Calculated properties

Task: estimate the r2SCAN+rVV10 result for Sn4Ge4SeS7 in #1.
Answer: energy of mixing from SnGeS2 and SnGeSe2 in the P21/c structure 1.973 meV/atom

Task: estimate the r2SCAN+SOC result for a (101)-oriented BaSr4Zn surface in #123 (t_film = 11.6 Å).
Answer: surface energy 0.48 J/m2

Task: estimate the v2-sregTM result for Ba2Cu4SnGe3 in #21.
Answer: density of states within about 0.4 eV of the Fermi level 0.506 states/eV per atom

Task: estimate the MACE-MPA-0 (machine-learned potential) result for ZrW2Cr3N6 in #149.
Answer: bulk modulus 305 GPa

Q: What does r2SCAN+D3(BJ)-ATM give for a (11-20)-oriented Mg2LaAu4Zn surface in #166 (t_film = 4.5 Å) (remark: doubtful: it includes the strain energy of another functional's geometry)?
A: The surface energy is 1.06 J/m2.

Q: What does r²SCAN give for Co3Cu3S8 in #166?
A: The lattice constant a is 6.663 Å and the lattice constant c is 16.76 Å.

Q: What does MACE-MPA-0 (machine-learned potential) give for ZrFeOs2B2 in #65?
A: The bulk modulus is 230 GPa.

Q: What does MACE-MPA-0 (machine-learned potential) give for YbBi2O4I in P4/mmm?
A: The volume is 19.6 Å³/atom.
When it is measured, the volume is 17.92 Å³/atom (diffraction).